Computed values

cubic Ca₆BiSiN₂ (Fm-3m) by LDA => volume 21.5 Å³ per atom
orthorhombic AgCuO (Cmme), at p = 5 GPa by PET-OMAD-S (machine-learned potential) => volume 13.1 Å³ per atom
rhombohedral LiRhO₂ (R-3m) by GGA-PBEsol => volume 11.6 Å³ per atom
monoclinic In₃NPAs (Cm), uniaxial [001] strain of +0.8% by PET-OMAD-S (machine-learned potential) => volume 22.5 Å³ per atom
CaHgCl3 (R3c) by GGA-PBEsol => volume 27.6 Å³ per atom
trigonal MoReS₄ (P-3m1), at p = 0.5 GPa by LDA => volume 16.4 Å³ per atom
monoclinic Pt₃CoSi₄ (Pm) by LDA => volume 13.8 Å³ per atom
3C-SiC (F-43m), biaxially strained by +1% in the (111) plane by GGA-PBEsol => volume 10.5 Å³ per atom; vs experiment: unstrained SiC (F-43m): volume = 10.35 Å³/atom (diffraction)
cubic SrTiO₃ (Pm-3m), biaxially strained by +1% in the (001) plane by PET-MAD-S 1.6 (machine-learned potential) => volume 12.1 Å³ per atom; vs experiment: unstrained SrTiO3 (Pm-3m): volume = 11.91 Å³/atom (diffraction)
2H-CuInO2 (P63/mmc) by optB86b-vdW+U => volume 13.9 Å³ per atom; vs experiment: CuInO2 (R-3m): volume = 13.60 Å³/atom (diffraction)
orthorhombic Sn₂NTe (Pmm2) by LDA => volume 21.8 Å³ per atom
tetragonal IrCuHg₂ (P4/mmm) by GGA-PBE => volume 17.0 Å³ per atom